## manganese selenide (P6_3/mmc)
PET-OMat-S (machine-learned potential) results
remark: not the ground state
volume: 19.1 Å³/atom
experiment: MnSe (P63mc): volume 24.70 Å³/atom (diffraction)

## BaFe2P2O8 (P-1), +1.6% [010] uniaxial strain
SevenNet-l3i5 (machine-learned potential) results
volume: 13.0 Å³/atom

## cadmium metaarsenate (P-31m)
GW (G0W0@PBE) results
theoretical band gap: 4.05 eV

## Tl2Cu2SnS4 (Ibam), -1.2% biaxial strain in the (100) plane
GGA-PBEsol results
longest distance from S to its first shell of neighbours: 2.474 Å
strain normal to the (100) plane: 1.443 %

## FeSe, sheet, +2% uniaxial strain along a shortest lattice vector, other dimensions held
MACE-MPA-0 (machine-learned potential) results
energy relative to the unstrained cell: 1.501 meV/atom
uniaxial stress, positive in tension: 0.730 N/m

## Re2AgGa (P4/mmm), under an applied pressure of 4 GPa
BLYP results
theoretical band gap: 0.00 eV

## YAgMg (P-62m)
GGA-PBEsol results
density of states within about 0.2 eV of the Fermi level: 0.963 states/eV per atom
shear modulus (Hill average): 17.03 GPa
Young's modulus (Hill average): 46.41 GPa
elastic constant C11: 78.09 GPa
elastic constant C12: 52.77 GPa
elastic constant C13: 42.63 GPa

## GaAl5N3As3 (P3m1)
GGA-PBEsol results
remark: without LO-TO splitting
highest zone-center phonon frequency: 705 cm-1